{"formula": "cubic NbPt3", "sg": "Pm-3m", "case": "cell parameters taken from NbRh3", "xc": "LDA+SOC", "density of states N(E) averaged over approximately EF ± 0.2 eV [states/eV per atom]": 1.223}
{"formula": "orthorhombic Al3GaP2As2", "sg": "Amm2", "case": "-1.6% strain applied along the [100] axis", "xc": "GGA-PBEsol", "remark": "without LO-TO splitting", "highest phonon wavenumber at q = 0 (without LO–TO splitting) [cm^-1]": 421}
{"formula": "trigonal InGa2Al3N6", "sg": "P3m1", "xc": "r2SCAN+D3(BJ)-ATM", "remark": "doubtful: it includes the strain energy of another functional's geometry", "enthalpy of formation [eV per atom]": -1.0}
{"formula": "cubic MnAl (manganese aluminum)", "sg": "Pm-3m", "xc": "r2SCAN+SOC", "net spin moment [μB/atom]": 1.7}
{"formula": "monoclinic Zn2Cd2STe3", "sg": "C2", "xc": "GGA-PBEsol", "remark": "doubtful", "ε(0)": 12}
{"formula": "orthorhombic CsRbAu2O4", "sg": "Amm2", "xc": "HSE", "remark": "doubtful: it includes the strain energy of another functional's geometry", "mixing enthalpy with respect to Cmcm RbAuO2 and Cmcm CsAuO2 [meV atom⁻¹]": 5.539}
{"formula": "monoclinic In2SSe2", "sg": "C2/m", "xc": "PET-MAD-S 1.6 (machine-learned potential)", "compression modulus [GPa]": 39}
{"formula": "TaNbN2", "sg": "Pmm2", "xc": "r2SCAN+SOC", "enthalpy of formation [eV per atom]": -1.3}
{"formula": "monoclinic KSeO2F (potassium fluoroselenite)", "sg": "P21/m", "case": "+1.6% strain applied along the [100] axis", "xc": "HSE", "longest Se–neighbour distance in the first coordination sphere [Å]": 1.633, "mean ε_trans [%]": -0.406}
{"formula": "orthorhombic TaNbPd3", "sg": "Cmcm", "xc": "PET-OMAD-S (machine-learned potential)", "isotropic shear modulus μ (Hill approximation) [GPa]": 80.46, "Hill-averaged Young's modulus [GPa]": 210.8, "ν_VRH": 0.310, "speed of sound (longitudinal, polycrystalline) [km/s]": 4.798, "polycrystalline shear wave velocity [km/s]": 2.519, "Debye characteristic temperature from elastic data [K]": 336.1}
{"formula": "cubic NaAg3ZrSe4", "sg": "P-43m", "case": "under biaxial strain of -1% in the (111) plane", "xc": "LDA", "strain energy per atom [meV atom⁻¹]": 0.521, "average in-plane stress (tensile positive) [GPa]": -0.320}
{"formula": "hexagonal MoTe2 (molybdenum(IV) telluride)", "sg": "P-6m2", "case": "under biaxial strain of +1% in the (0001) plane", "observed": "unstrained MoTe2 (P63/mmc): volume 24.96 Å³/atom (diffraction)", "xc": "r2SCAN+rVV10", "atomic volume [Å³/atom]": 29}
{"formula": "NaRhS2", "sg": "P-3m1", "xc": "r2SCAN+D3(BJ)-ATM", "wavenumber of the lowest-lying optical phonon at the Brillouin zone centre (negative if imaginary) [cm^-1]": 137.7, "average ε∞": 9.615, "orientationally averaged refractive index in the long-wavelength limit": 3.101}
{"formula": "tetragonal In2GaAl2P5", "sg": "I-4m2", "xc": "GGA-PBEsol", "elastic stiffness coefficient c13 [GPa]": 59.88, "elastic stiffness coefficient c33 [GPa]": 112.9, "elastic stiffness coefficient c44 [GPa]": 52.27, "ν_VRH": 0.279, "estimated Vickers hardness (empirical correlation) [GPa]": 6.090, "speed of sound (longitudinal, polycrystalline) [km/s]": 5.891}
{"formula": "orthorhombic Au2AgCu", "sg": "Cmmm", "xc": "r²SCAN", "electrical resistivity at 300 K [μΩ·cm]": 4}
{"formula": "monoclinic Sr5MgO6", "sg": "C2/m", "case": "under biaxial strain of +2% in the (100) plane", "xc": "GGA-PBEsol", "remark": "without LO-TO splitting", "highest phonon wavenumber at q = 0 (without LO–TO splitting) [cm^-1]": 440}
{"formula": "trigonal TiMoC", "sg": "P31m", "xc": "PET-OMat-S (machine-learned potential)", "atomic volume [Å³/atom]": 13}
{"formula": "tetragonal AcAgOSe", "sg": "P4/nmm", "case": "under biaxial strain of +0.5% in the (110) plane", "xc": "LDA", "atomic volume [Å³/atom]": 20}
{"formula": "trigonal In2Ga4P3Bi3", "sg": "P3m1", "xc": "GGA-PBEsol", "wavenumber of the lowest-lying optical phonon at the Brillouin zone centre (negative if imaginary) [cm^-1]": 18.54}
{"formula": "cubic MnRhPtAl", "sg": "F-43m", "xc": "GGA-PBEsol", "wavenumber of the lowest-lying optical phonon at the Brillouin zone centre (negative if imaginary) [cm^-1]": 146.0}
{"formula": "monoclinic Li2CdSnSeSTe2", "sg": "Cm", "xc": "PET-MAD-S 1.6 (machine-learned potential)", "enthalpy of formation [eV per atom]": -0.8}
{"formula": "trigonal In5GaP5As", "sg": "P3m1", "case": "under biaxial strain of -2% in the (11-20) plane", "xc": "PET-OMat-S (machine-learned potential)", "strain energy per atom [meV atom⁻¹]": 7.772, "average in-plane stress (tensile positive) [GPa]": -2.433}
{"formula": "orthorhombic Mg4ZnS2Se3", "sg": "Imm2", "xc": "r²SCAN", "remark": "without LO-TO splitting", "highest phonon wavenumber at q = 0 (without LO–TO splitting) [cm^-1]": 369}
{"formula": "tetragonal MnPtCu2", "sg": "I4/mmm", "case": "+3% strain applied along the [110] axis", "xc": "PET-OMat-S (machine-learned potential)", "remark": "without LO-TO splitting", "highest phonon wavenumber at q = 0 (without LO–TO splitting) [cm^-1]": 227}